Simulation summary

optB88-vdW run on SnN (P-62m) finished: volume = 14.9 Å³ per atom
LDA run on MgPb3SnSe5 (R3m) finished: volume = 25.5 Å³ per atom
N12 run on TiPdGe (P-62m), +1% uniaxial strain along [11-20] finished: volume = 15.2 Å³ per atom; vs measured: unstrained TiPdGe (P-62m): volume 15.52 Å³/atom (293 K, diffraction)
MACE-MPA-0 (machine-learned potential) run on MgCu2SiSSe3 (Cm) finished: volume = 21.7 Å³ per atom
PBEsol run on In3GaAsPSb2 (Cm) finished: volume = 29.0 Å³ per atom
optPBE-vdW run on ZrTi2MoGe2 (P4mm) finished: volume = 16.9 Å³ per atom
vdW-DF-cx run on Ti3HfAl2C2 (P3m1) finished: volume = 14.4 Å³ per atom
HSE06 run on VPd (Pmma), -0.75% uniaxial strain along [100] finished: volume = 13.8 Å³ per atom